Simulation summary

Formula, Symmetry, Method, Cell volume per atom [Å³ per atom], expt.
zinc-blende ScN, No. 216, PBE, 14.7, ScN (Fm-3m): volume = 10.94 Å³/atom (diffraction)